Simulation summary

Pb2Cd2ZnSe5 (lead cadmium zinc selenide) [Cm] by HSE -> lattice parameter a 13.79 angstrom, unit cell dimension b 4.283 angstrom, c lattice constant 11.96 angstrom, density ρ 5.913 g cm⁻³, mean NN distance 2.620 angstrom, cell angle beta (conventional cell) 119.1 °
Mn2Al2Si (manganese aluminum silicide) [P-3m1] by GGA-PBEsol -> K0 139 GPa
Ba4Bi2S (barium bismuth sulfide) [I4/mmm] by HSE -> density ρ 5.305 g cm⁻³, mean NN distance 3.181 angstrom, lattice parameter a 5.827 angstrom, c lattice constant 18.43 angstrom, mean bond length between the S site and its 5 nearest neighbours 2.985 angstrom
Y2GeC [P63/mmc] by MS0 -> heat of formation -0.55 eV per atom
Y-Pt compound Y5Pt4 [C2/m] by MGGAC -> computed energy gap 0.00 eV
Ag2Li2TiS4 (silver lithium titanium sulfide) [I-42m], uniaxial ε_[001] = +2%, ε⊥ = 0 by PBE0 -> computed energy gap 3.71 eV
BaSnO3 (barium tin oxide) [R-3m] by HSE -> volume 15.4 Å³/atom [measured: BaSnO3 (Pm-3m): volume = 13.87 Å³/atom (diffraction)]
ZrCoSi (zirconium cobalt silicide) [Pnma], under biaxial strain of +2.4% in the (010) plane, other dimensions fixed by GGA-PBEsol -> computed energy gap 0.00 eV
GaAl3SbPAs2 [Imm2], ordering with Imm2 symmetry, 100% of pairs unlike by r²SCAN -> directional harmonic mean hole mass ⟨1/mh*⟩⁻¹ 0.236 m_0, total energy with respect to the Amm2-ordered phase 9.350 meV/atom
PuSi2 (plutonium silicide) [Cmmm] by HISS -> net magnetization 0.00 Bohr magnetons per atom
Ga5Al2N5Sb2 [R3m] by r²SCAN -> volume 15.6 Å³/atom
Ru-Ni compound Ru5Ni3 [Im-3m] by PET-OMat-S (machine-learned potential) -> volume 12.9 Å³/atom